DFT results

| Formula | Space group | Case | Theory | Volume [Å³ per atom] | measured |
|---|---|---|---|---|---|
| monoclinic Ag1 In1 Sc2 Se4 | P2/m, no. 10 | - | SG4 | 22.4 | - |
| orthorhombic Hf1 Mo1 O8 Ti1 Zr1 | P222, no. 16 | - | HSE06 | 10.5 | - |
| WMoCo8Al2 | P3m1 | - | EAM (force field) | 13.1 | - |
| orthorhombic Lu1 Nb2 Sc1 Si2 | Ima2, no. 46 | - | r²SCAN | 19.1 | - |
| Hf5C4O | R-3m | - | r²SCAN | 12.4 | - |
| orthorhombic F7 Fe2 Na1 Sr1 | Imma, no. 74 | - | PBE+U | 14.3 | - |
| hexagonal Ga1 Y1 Zn1 | P6_3/mmc, no. 194 | - | PBEsol | 19.5 | - |
| tetragonal Hf1 Nb2 Ru6 Ta3 | P4mm, no. 99 | - | r²SCAN | 16.0 | - |
| kesterite Cu2ZnSnS4 | - | under 8 GPa | PBEsol | 17.9 | Cu2ZnSnS4 (I-4) at ambient pressure: volume 20.02 Å³/atom (293 K, diffraction) |
| tetragonal Al3 In2 N7 Sc2 | I4/mmm, no. 139 | ε_biax = +0.75% in the (001) plane | PBEsol | 10.6 | - |
| orthorhombic Ag1 Cu1 O4 Pd1 | Imma, no. 74 | - | r²SCAN | 11.8 | - |
| monoclinic C10H9BrClNO2 | P2_1, no. 4 | under 4 GPa | HSE06+D3 | 9.1 | C10H9BrClNO2 (P21) at ambient pressure: volume 10.69 Å³/atom (110 K, diffraction) |